First-principles data

Pt2Pd2GeSi3 [Pm] was studied in LDA, where its formation energy per atom equals -0.64 eV/atom.
Fe3Pt2Mn3 [No. 115] was studied in PET-OMat-S (machine-learned potential) (remark: not the ground state), where its second-order elastic constant C44 equals 110.1 GPa.
Within LDA, ordered In0.5Al0.5P [No. 160] (+2.4% uniaxial deformation along [11-20]) is found to have a harmonic mean of the directional hole effective masses of 0.245 m_e, an elastic strain energy of 4.097 meV/atom and a σ (uniaxial, tension positive) of 2.435 GPa.
Within PBEsol+D3(BJ), Li2CuIn [No. 225] is found to have an average DOS within approximately ±0.2 eV of the Fermi level of 0.279 states/eV per atom and a ⟨vF⟩ of 10.93 10⁵ m/s.
Within GGA-PBEsol, CdZn3 [Pmm2] (+0.8% uniaxial strain along [010]) (remark: doubtful: it relaxed to a cell whose proportions differ from the given one's by over 8%) is found to have an average DOS within approximately ±0.2 eV of the Fermi level of 0.225 states/eV per atom, a ⟨vF⟩ of 9.841 10⁵ m/s, an elastic strain energy of 0.053 meV/atom and a σ (uniaxial, tension positive) of 0.112 GPa.
Within PBE0, wurtzite gallium nitride [No. 186] is found to have a calculated minimum direct band gap of 3.668 eV. Experiment gives it a band gap of 3.39 eV (wurtzite, 298 K).
Within PET-OMat-S (machine-learned potential), KGdCr2O6 [No. 123] (biaxial ε∥ = -4.5%, (001) plane) is found to have an atomic volume of 10.9 Å³/atom.
Within GGA-PBEsol, Ti3C2Si [No. 194] (-0.5% uniaxial deformation along [1-100]) is found to have an atomic volume of 11.7 Å³/atom. When unstrained Ti3C2Si (P63/mmc) is measured, the volume is 11.96 Å³/atom (diffraction).